A nanosheet of HfSTe (+0.75% biaxial strain in its plane) was studied in PET-MAD-S 1.6+D3(BJ) (machine-learned potential), where its lowest optical phonon at the zone centre (negative if imaginary) equals 68.90 cm⁻¹.
Within PET-MAD-S 1.6 (machine-learned potential), monoclinic B3As2Sb (space group Cm) is found to have an energy relative to the Imm2 order of 9.734 meV/atom.
Within r2SCAN, hexagonal NiSb (+1% uniaxial strain along [0001]) is found to have a lowest optical phonon at the zone centre (negative if imaginary) of 133.0 cm⁻¹.
Within LDA, cubic Pb2SnTiO6 (space group Fm-3m) (-2.25% biaxial strain in the (001) plane) is found to have a calculated band gap of 2.4 eV.
Within PET-MAD-S 1.6 (machine-learned potential), trigonal Si4Ge2CSn (space group P3m1) (P3m1 order with 31% unlike pairs) is found to have a volume of 20 Å³/atom.
trigonal Hf2VO6 (space group P-3m1) was studied in r2SCAN, where its density of states within about 0.2 eV of the Fermi level equals 0.301 states/eV per atom, its spin polarisation near the Fermi level equals 100 % and its largest spin moment on one atom equals 1.119 μB.
InGaNAs (space group P3m1) was studied in LDA, where its elastic Debye temperature equals 323.7 K.
Within WC, WTe2 (space group Pa-3) is found to have a density of states within about 0.4 eV of the Fermi level of 1.347 states/eV per atom.
orthorhombic CrVS4 (space group Cmmm) was studied in PBE, where its density of states within about 0.2 eV of the Fermi level equals 0.598 states/eV per atom, its spin polarisation near the Fermi level equals 67.65 % and its largest spin moment on one atom equals 2.327 μB.
Within PBE, Ga2PBi (space group R3m) is found to have a volume of 27 Å³/atom.
Within SevenNet-l3i5 (machine-learned potential), AgIn (space group P4/mmm) (+1% biaxial strain in the (110) plane) (remark: doubtful: it relaxed to a cell whose proportions differ from the given one's by over 8%) is found to have an energy relative to the unstrained cell of 0.463 meV/atom and a mean in-plane stress, positive in tension of 0.350 GPa.
Within PBE0, Pb3SnS4 (space group P4/mmm) is found to have a calculated band gap of 0.5 eV.
Within PBEsol, Mg2AsI (space group R3m) is found to have a lowest optical phonon at the zone centre (negative if imaginary) of 39.84 cm⁻¹.
cubic SrCaHf2O6 (space group Fm-3m) was studied in PBE (remark: doubtful: it includes the strain energy of another functional's geometry), where its formation energy equals -3.2 eV/atom.
Within PW91, trigonal AgAuSn2 (space group P-3m1) is found to have a density of states within about 0.2 eV of the Fermi level of 0.378 states/eV per atom and a mean Fermi velocity of 10.19 10⁵ m/s.
tetragonal KLiSe (space group P4/nmm) (+0.8% uniaxial strain along [100]) was studied in PBEsol, where its static dielectric constant equals 8.
rhombohedral Sc2GaAlO6 (space group R3) was studied in SevenNet-0 (machine-learned potential), where its volume equals 11 Å³/atom.
Within MACE-MPA-0 (machine-learned potential), cubic MnTe2 (space group Pa-3) (+1.5% biaxial strain in the (110) plane) is found to have a volume of 26 Å³/atom. Experiment gives unstrained MnTe2 (Pa-3) a volume of 27.89 Å³/atom (diffraction).
Within PET-OMat-S (machine-learned potential), hexagonal HfZr (space group P-6m2) (-1.5% biaxial strain in the (0001) plane) is found to have a lowest optical phonon at the zone centre (negative if imaginary) of 70.58 cm⁻¹.
Within MACE-MPA-0 (machine-learned potential), rhombohedral CoNi4Si10 (space group R-3m) is found to have a bulk modulus of 174 GPa.
A nanosheet of ZrS2 was studied in PW91+SOC, where its calculated smallest direct gap equals 1.628 eV.
Within PBE, tetragonal Hf2Ta3Nb2C7 (space group I4mm) (+2% biaxial strain in the (001) plane) is found to have a calculated band gap of 0.0 eV.
hexagonal InTe (space group P63/mmc) (at 2 GPa) was studied in PBE+D4, where its volume equals 34 Å³/atom. In the lab, InTe (Fm-3m) at ambient pressure shows a volume of 29.22 Å³/atom (diffraction).
A nanosheet of In6Se5S (+2% uniaxial strain along a shortest lattice vector) was studied in HSE06, where its ionization potential equals 6.5 eV.